First-principles data

Experimentally, UCoGa5 (P4/mmm) has a volume of 17.24 Å³/atom (diffraction). At the r²SCAN+SOC level, UCoGa₅ [P4/mmm] shows a mean atomic volume of 16.7 Å^3/atom.
According to PET-OMat-S (machine-learned potential), PtIr₃Ge₂ [P6̄m2] has a mean atomic volume of 15.0 Å^3/atom.
According to rev-vdW-DF2, TeO₂Br₂ [P4/mmm] has a mean atomic volume of 24.6 Å^3/atom.
At the DFT (PBEsol) level, Au5Si [C2/m] shows a mean atomic volume of 16.8 Å^3/atom.
According to PET-OMat-S (machine-learned potential), EuLiP [P63/mmc] (remark: without LO-TO splitting) has a highest-frequency Γ mode without LO–TO splitting of 441 cm-1.
At the MACE-MPA-0 (machine-learned potential) level, FeNi₈Au₂ [C2/m] shows a mean atomic volume of 12.4 Å^3/atom.
According to HSE06+D3, C₁₆H₁₁BrO [P2₁/c] (at p = 1 GPa) has a lattice parameter a of 8.942 angstrom, a lattice constant b of 7.943 angstrom, a c lattice constant of 17.18 angstrom, a density of 1.744 g/cm³, a mean NN distance of 1.175 angstrom and a min. O–1NN distance of 1.213 angstrom.
According to hybrid DFT (HSE06), K₆AsBi [P6̄m2] has a theoretical E_gap of 0.52 eV.
According to MACE-MPA-0 (machine-learned potential), Sr2UCu2S5 [C2/m] (+3% uniaxial strain along [001], other dimensions held) has a strain energy per atom of 4.650 meV atom⁻¹ and a stress along the uniaxial loading direction (positive for tension) of 2.174 GPa.
According to DFT (PBEsol), Pb₄P₅N₃ [R3] has a formation energy of 0.22 eV/atom.
According to DFT (LDA), PSb₂Te₄ [R3̄m] has a bulk modulus B of 52 GPa.
According to TPSS, Al₃SbAs₂ [P3̄m1] (P3m1-type order, 17% pairs of dissimilar atoms) has a DOS near E_F (about ±0.4 eV) of 0.314 states/eV per atom.
At the PET-MAD-S 1.6 (machine-learned potential) level, Ba₄AsTe₂I [I4/mmm] shows a lowest ω_opt(Γ) (< 0 if imaginary) of 37.25 cm-1.
At the DFT (PBEsol) level, Ca₂IrBiO₆ [R3̄] shows a DOS near E_F (about ±0.2 eV) of 0.593 states/eV per atom, a Hill shear modulus of 49.39 GPa, an E_Hill of 130.7 GPa, a ν_H of 0.323, a longitudinal sound velocity v_l (polycrystalline) of 5.126 km s⁻¹ and a polycrystalline transverse sound velocity of 2.622 km s⁻¹.
At the DFT (PBEsol) level, NaSrPbNbO₆ [F4̄3m] shows an electron band mass of 0.29 m₀.
According to hybrid DFT (HSE06), Zn₆Te₅S [I222] has a theoretical E_g^dir of 1.448 eV.